Computed values

Mo2VReS8 [Pmm2]; r2SCAN+D3(BJ); cell volume per atom: 17 Å3/atom
Ba2CdGeO5 [Pmm2], at 6 GPa; MACE-MPA-0 (machine-learned potential); cell volume per atom: 16 Å3/atom
Mo3WS8 [Pmm2]; PBE+D3(BJ); cell volume per atom: 17 Å3/atom
layered LiCoO2 [R-3m]; DFT-LDA; cell volume per atom: 8 Å3/atom [observed: volume = 8.06 Å³/atom (diffraction)]
NiSi2 [I4/mmm]; r2SCAN meta-GGA; cell volume per atom: 13 Å3/atom [observed: NiSi2 (Fm-3m): volume = 13.17 Å³/atom (diffraction)]
bct Sn [I4/mmm]; DFT (PBE); cell volume per atom: 28 Å3/atom [observed: volume = 29.51 Å³/atom (diffraction)]
bulk Janus 3R-MoSSe; DFT-LDA; cell volume per atom: 18 Å3/atom
BaPbZr2O6 [P4/mmm]; MACE-MPA-0 (machine-learned potential); cell volume per atom: 15 Å3/atom